Computed values

Ag₂CdGeS₂Se₂ (Fmm2, orthorhombic) was studied in HSE, where its V/N equals 24.9 Å³ per atom.

Within GGA-PBEsol, ordered Ta₀.₇₅Nb₀.₂₅As (C2, monoclinic) is found to have a V/N of 17.0 Å³ per atom.

Within DD-PBE0, ordered Mg₀.₅Hg₀.₅S (Pmc2₁, orthorhombic) is found to have a theoretical band gap of 2.31 eV.

CaMgBiH (P4/nmm) was studied in r²SCAN, where its V/N equals 22.0 Å³ per atom.

Ta₂TiCo₉ (P3̄m1, trigonal) (+3% biaxial strain in the (0001) plane) was studied in HSE, where its theoretical band gap equals 0.00 eV.

moissanite-6H (silicon carbide) (+0.5% biaxial strain in the (10-10) plane) was studied in r²SCAN, where its V/N equals 10.4 Å³ per atom. In the lab, unstrained SiC (6-layer polytype, P63mc) shows a volume of 10.36 Å³/atom (diffraction).

Within HISS, TaNi (P4/nmm, tetragonal) (remark: without LO-TO splitting) is found to have a maximum zone-center phonon frequency (no LO-TO splitting) of 242 cm-1.

Within DFT-LDA, Ti₃VIn₂ (P4/mmm, tetragonal) (at 10 GPa) is found to have a V/N of 15.5 Å³ per atom.

MgLa₂Al (Fm3̄m, cubic) was studied in DFT-LDA, where its second-order elastic constant C44 equals 45.31 GPa, its Poisson's ratio ν_H in the Hill approximation equals 0.258, its polycrystalline longitudinal elastic wave velocity v_l equals 4.053 km/s, its isotropic aggregate V_S equals 2.315 km/s and its Debye characteristic temperature from elastic data equals 255.7 K.

pyrite-type GeN₂ (at 10 GPa) was studied in TASK, where its theoretical direct band gap equals 4.290 eV.

Within HISS+SOC, Cd₃Mg₂S₄Te (R3m, rhombohedral) is found to have a theoretical direct band gap of 1.483 eV.

Within HSE, Ti₄C₃ (I4/mmm, tetragonal) (remark: doubtful: it includes the strain energy of another functional's geometry) is found to have a formation energy from the elements of -0.91 eV atom⁻¹.

Within r2SCAN+D3(BJ), RbKSb₂F₈ (C2, monoclinic) (remark: doubtful) is found to have a directionally averaged hole effective mass (harmonic mean) of 4.756 mₑ.

CrB-type niobium monoboride was studied in HSE, where its average DOS within approximately ±0.2 eV of the Fermi level equals 0.199 states/eV per atom and its average v_F equals 6.570 10⁵ m/s.

Within GGA-PBEsol, Cs₄Cd₂Se₃S (Cm, monoclinic) is found to have an average high-frequency dielectric constant of 4.447 and a directionally averaged long-wavelength refractive index of 2.109.

VZrTaO₆ (P4₂nm, tetragonal) was studied in GGA-PBEsol, where its average DOS within approximately ±0.4 eV of the Fermi level equals 0.376 states/eV per atom, its electron spin polarization in an energy window around E_F equals 99.61 % and its largest atomic spin magnetic moment equals 1.504 Bohr magnetons.